DFT results

We ran HSE06 on Ag2In2Se3S (Pm) (+2% [010] uniaxial strain) and found that its volume is 28.0 Å³/atom.

When WTiC (P-3m1) (at the lattice parameters of WMoC) is calculated with r²SCAN+SOC, the density of states within about 0.2 eV of the Fermi level is 0.563 states/eV per atom.

We ran PBEsol on La2YLuO6 (P2_1/c) and found that its bulk modulus is 149 GPa.

We ran optB88-vdW on Cd3ZnSeTe3 (R3m) ((10-10)-plane biaxial strain: -2.25%) and found that its volume is 32.6 Å³/atom.

When Y2NbVO8 (I-4m2) is calculated with PBEsol, the mean electron mass is 1.33 m_e.

We ran SCAN+rVV10 on Y2CoPdC (P4/mmm) and found that its energy of formation is -0.62 eV/atom.

We ran GFN1-xTB (tight binding) on wurtzite gallium arsenide ((11-20)-plane biaxial strain: -3%) and found that its volume is 23.2 Å³/atom. Experimentally, unstrained GaAs (F-43m) has a volume of 22.59 Å³/atom (diffraction).

When La3AlS (Pm-3m) is calculated with r²SCAN-L, the density of states within about 0.2 eV of the Fermi level is 0.615 states/eV per atom.

When LiSnP (R-3m) is calculated with r²SCAN+D3(BJ), the density of states within about 0.2 eV of the Fermi level is 0.071 states/eV per atom.

We ran r²SCAN+rVV10 on Pb6GeSn5 (P3m1) and found that its density of states within about 0.4 eV of the Fermi level is 0.229 states/eV per atom.

When Sc3In4Si2 (P-62m) is calculated with PET-MAD-S 1.6 (machine-learned potential) (remark: without LO-TO splitting), the top optical phonon is 258 cm-1.

We ran HSE06 on Ta2Si3C5 (P3m1) (-0.75% uniaxial strain along [0001]) and found that its calculated band gap is 0.00 eV.

When Nb3W5 (Im-3m) is calculated with SCAN, the density of states within about 0.2 eV of the Fermi level is 0.426 states/eV per atom.

When Rb2AuBi (Cmcm) is calculated with SG4, the volume is 38.4 Å³/atom.

When NbCu3 (I4/mmm) is calculated with r2SCAN, the density is 8.962 g/cm³, the mean distance to the nearest neighbour is 2.574 Å, the lattice constant a is 4.204 Å, the lattice constant c is 5.945 Å and the mean distance from the Cu site to its 12 nearest neighbours is 2.707 Å.

When YAg2Si2 (I4/mmm) is calculated with BEEF-vdW, the elastic constant C33 is 161.6 GPa, the elastic constant C44 is 61.82 GPa, the Poisson's ratio (Hill average) is 0.268, the longitudinal speed of sound in a polycrystal is 5.081 km/s, the transverse speed of sound in a polycrystal is 2.860 km/s and the elastic Debye temperature is 356.3 K.

We ran HSE06 on CrRe3Fe2Al2 (Fmmm) and found that its transverse speed of sound in a polycrystal is 3.557 km/s and its elastic Debye temperature is 502.3 K.

When Fr2BaSrF6 (Fm-3m) is calculated with OFR2, the energy of formation is -3.34 eV/atom.

We ran LDA on InAl2P2As (I-4m2) (remark: doubtful) and found that its mean electron mass is 0.33 m_e.

When CaZn3Te4 (Pm) is calculated with r2SCAN, the energy of formation is -0.76 eV/atom.

We ran r2SCAN on B12SiC (R3m) and found that its density is 2.517 g/cm³, its mean distance to the nearest neighbour is 1.701 Å, its lattice constant a is 5.666 Å, its lattice constant c is 12.09 Å, its mean distance from C to its 3 nearest neighbours is 1.625 Å and its mean distance from Si to its 3 nearest neighbours is 1.975 Å.

When Ga2AlTe3 (C2/m) (+1.2% [010] uniaxial strain) is calculated with r²SCAN+D3(BJ), the volume is 31.0 Å³/atom.

We ran PBEsol on WNi2 (Cmcm) and found that its bulk modulus is 281 GPa.

When MgAuF4 (P2_1/c) is calculated with HSE06, the energy of formation is -2.12 eV/atom.